Sn2GeSi [Pmm2] (+3% biaxial strain in the (001) plane, other dimensions held) was studied in r²SCAN+D3(BJ), where its theoretical band gap equals 0.00 eV.

Within r²SCAN0, LiCaGaAs2 [P3m1] is found to have a theoretical band gap of 1.14 eV.

Within HSE06+D3(BJ), tetragonal ordered Rb0.5Na0.5PbCl3 [#123] (at 1.5 GPa) is found to have a theoretical band gap of 2.04 eV.

Within PBEsol, CsCdF2I [Pmmm] is found to have a theoretical band gap of 2.05 eV.

Within GLLB-SC, tetragonal Ba2TiSnO6 [#123] (-3% biaxial strain in the (110) plane) is found to have a theoretical band gap of 3.84 eV.

tetragonal Ba2PbTiO6 [#99] was studied in PBE (remark: doubtful), where its theoretical band gap equals 0.93 eV.

Within PBE, monoclinic ordered Ge1.5Si1.5N4 [#9] (at 20 GPa) is found to have a theoretical band gap of 4.07 eV.

cubic Ni [#227] (at 4.5 GPa) was studied in LDA, where its theoretical band gap equals 0.00 eV. Measurements on Ni (Fm-3m) at ambient pressure find a band gap of 0 eV (a metal, no gap).

orthorhombic ordered Na0.75Li0.25Br0.25Cl0.75 [#46] was studied in HSE06@PBE, where its theoretical band gap equals 5.45 eV.

monoclinic ordered W0.375Mo0.625N [#12] (-2% uniaxial strain along [001]) was studied in PBEsol, where its theoretical band gap equals 0.00 eV.

trigonal ZrSiC2 [#156] (+1% biaxial strain in the (0001) plane) was studied in HSE06, where its theoretical band gap equals 1.42 eV.

trigonal ordered Mg0.25Hg0.375Zn0.375S [#156] (+1% biaxial strain in the (0001) plane) was studied in HSE06@PBE, where its theoretical band gap equals 1.30 eV.

Within r2SCAN, hexagonal BaAlGe [#187] (+2.25% biaxial strain in the (0001) plane) is found to have a theoretical band gap of 0.00 eV. Experimentally, unstrained BaAlGe (P-6m2) has a band gap of 0 eV (a metal, no gap).

Within PBE, monoclinic ordered Sn0.5Si1.5GeC [#8] (+1% biaxial strain in the (010) plane) is found to have a theoretical band gap of 0.00 eV.

trigonal ordered In0.5Ga0.5S0.125Se0.875 [#156] (-0.75% biaxial strain in the (0001) plane) was studied in PBEsol+D3, where its theoretical band gap equals 0.59 eV.

Within PBEsol, InCuAu2Sn2 [Immm] is found to have a theoretical band gap of 0.00 eV.